{"formula": "AgP2VSe6", "sg": "C2", "case": "sheet, 2 layers", "xc": "DFT-PBE", "net magnetic moment μ [Bohr magnetons per atom]": 0.2}
{"formula": "HfSiO4", "sg": "I41/amd", "xc": "B3LYP", "theoretical bandgap [eV]": 7.5, "experimental value": "HfSiO4 (amorphous): band gap = 6.0 eV"}
{"formula": "LuAgV₄O₁₂", "sg": "P1̄", "xc": "DFT-PBEsol", "theoretical maximum gap around the Fermi energy [eV]": 1.456, "theoretical E_gap (HOMO-LUMO) [eV]": 1.456}
{"formula": "Sr3Sc2Cu2O5S2", "sg": "I4/mmm", "case": "neutral Cu vacancy, 28-atom cell", "xc": "RPBE", "remark": "doubtful: the moment doesn't fit the electron count, so bands are partly filled on this k-mesh", "total spin moment ms of the cell [Bohr magnetons]": 0.705, "largest local spin magnetic moment μ_spin [Bohr magnetons]": 0.107}
{"formula": "phenacite-type germanium nitride", "case": "C substitutional on N (C_N) (site 2 of 2), 1 of 16 replaced", "xc": "SevenNet-0 (machine-learned potential)", "substitution energy E_sub [eV]": 2.3}
{"formula": "MgCdZnTe₃(101̄0)", "sg": "P6₃mc", "case": "11.6 Å thick film", "xc": "DFT-PBEsol", "electron affinity [eV]": 3.8}
{"formula": "Ni₆TlAlN₂", "sg": "P4/mmm", "xc": "DFT-PBE", "E_f [eV/atom]": -0.1}
{"formula": "Co2SbAsSe2", "sg": "P21", "case": "(001) surface, 11.6 Å film", "xc": "DFT-PBEsol", "E_vac − E_VBM [eV]": 4.8}
{"formula": "GeBiSbTe₄", "sg": "R3m", "xc": "LAK", "remark": "doubtful: it includes the strain energy of another functional's geometry", "E_f [eV/atom]": 0.0}
{"formula": "indium bismuthide", "case": "(100) film, ca. 7 Å thick", "xc": "DFT-PBE", "density of states within about 0.2 eV of the Fermi energy [states/eV per atom]": 0.603}
{"formula": "InGaS₃", "sg": "R3c", "xc": "DFT-PBEsol", "theoretical bandgap [eV]": 0.4, "experimental value": "InGaS3 (P61): band gap = 2.73 eV (imaging spectroscopic ellipsometry)"}
{"formula": "Mg₂SiGeO₆", "sg": "Cm", "xc": "MACE-MPA-0 (machine-learned potential)", "polycrystalline transverse sound velocity [km/s]": 3.124, "elastic Debye temperature θD [K]": 487.4}